Computed values

GeNiPtSi (Pm, no. 6), +1.2% biaxial strain in the (001) plane by AM05 -> computed band gap 0.00 eV
C6HfTa5 (P-3m1, no. 164), +2.4% uniaxial strain along [0001], other dimensions held by DFT-PBEsol -> density of states within about 0.4 eV of the Fermi level 0.301 states/eV per atom, energy relative to the unstrained cell 11.34 meV/atom, uniaxial stress, positive in tension 13.27 GPa
Pb3Pt4Si (Pm, no. 6) by DFT-r2SCAN -> density 14.31 g/cm³, mean distance to the nearest neighbour 2.570 Å, lattice constant c 6.744 Å, mean distance from the Pb site to its 8 nearest neighbours 3.096 Å
ordered Hg0.5Cd0.5Se0.25S0.25Te0.5 (Pmm2, no. 25) by WC -> computed band gap 0.00 eV
AgCrSeTe (R3m) by DFT (LDA) -> lowest optical phonon at the zone centre (negative if imaginary) 56.03 cm⁻¹
CsCl-type BrTl by rSCAN -> volume 31.8 Å³ per atom [expt.: volume 31.52 Å³/atom (diffraction)]
Ag8CsLuSb4 (C2/m, no. 12) by DFT-r2SCAN -> computed band gap 0.00 eV
ordered Ga0.875Al0.125As (P3m1, no. 156) by DFT-PBE -> computed smallest direct gap 0.551 eV
Mg5ZnO6 (P2/m) by HSE06@PBE -> computed smallest direct gap 5.778 eV
O8Ta3W (Cm, no. 8), at 6 GPa by DFT-r2SCAN -> lattice constant a 12.88 Å, lattice constant b 3.873 Å, lattice constant c 6.686 Å, density 9.167 g/cm³, mean distance to the nearest neighbour 1.919 Å, mean distance from the W site to its 7 nearest neighbours 2.115 Å
BaO4RhSr (I4mm, no. 107), +2.4% biaxial strain in the (001) plane by PET-OMat-S (machine-learned potential) -> volume 15.4 Å³ per atom
GeSi4C5 (P3m1) by PET-MAD-S 1.6 (machine-learned potential) -> energy of formation -0.19 eV per atom